Computed values

According to PBEsol, GaAl3BAs5 (R3m) (-2.25% biaxial strain in the (0001) plane, other dimensions held) (remark: without LO-TO splitting) has a highest optical phonon frequency at Γ of 646 cm-1.
In experiments on unstrained NiAl (Pm-3m), the volume is 11.96 Å³/atom (diffraction). At the EAM (force field) level, B2 nickel monoaluminide (+1% strain applied along the [110] axis) shows a volume per atom of 11 Å³/atom.
At the r2SCAN level, Ta2Zr2VN5 (P-6m2) (on the lattice of Ta2Nb2VN5) shows an average DOS within approximately ±0.2 eV of the Fermi level of 0.361 states/eV per atom.
At the LDA level, PtI2Br2 (P2/m) (remark: without LO-TO splitting) shows a highest optical phonon frequency at Γ of 208 cm-1.
At the PET-OMat-S (machine-learned potential) level, NaCdP (P-6m2) shows an incompressibility of 32 GPa.
According to PBEsol, SrRhZn (Imma) has an isotropic aggregate VP of 4.031 km s⁻¹, an isotropic aggregate VS of 1.993 km s⁻¹ and a Debye characteristic temperature from elastic data of 249.4 K.
At the TM level, CsYHgF6 (P312) (-1% strain applied along the [0001] axis) shows an axial stress under uniaxial loading (tensile positive) of -0.082 GPa.
According to PET-OMAD-S (machine-learned potential), In3Al2N2P3 (R3m) (-1.2% strain applied along the [1-100] axis) has a lowest ω_opt(Γ) (< 0 if imaginary) of 28.32 cm-1.
At the MACE-MPA-0+D3(BJ) (machine-learned potential) level, YSeI (Pmmn) (-3% biaxial strain in the (001) plane) shows a lowest ω_opt(Γ) (< 0 if imaginary) of 38.64 cm-1.
At the r2SCAN level, In4NP2As (Pm) shows a formation energy of -0.2 eV per atom.
According to PBEsol, Mg2YSnN (P4/mmm) (remark: doubtful) has a ρph(300 K) in the ab plane of 30.35 μΩ cm, a c-axis resistivity due to electron-phonon scattering at 300 K of 105.0 μΩ cm, a λ of 0.095 and an electronic MFP λe (T = 300 K) of 27.84 nm.
At the CHGNet 0.3.0 (machine-learned potential) level, In4CN2O (I-42m) shows a volume per atom of 17 Å³/atom.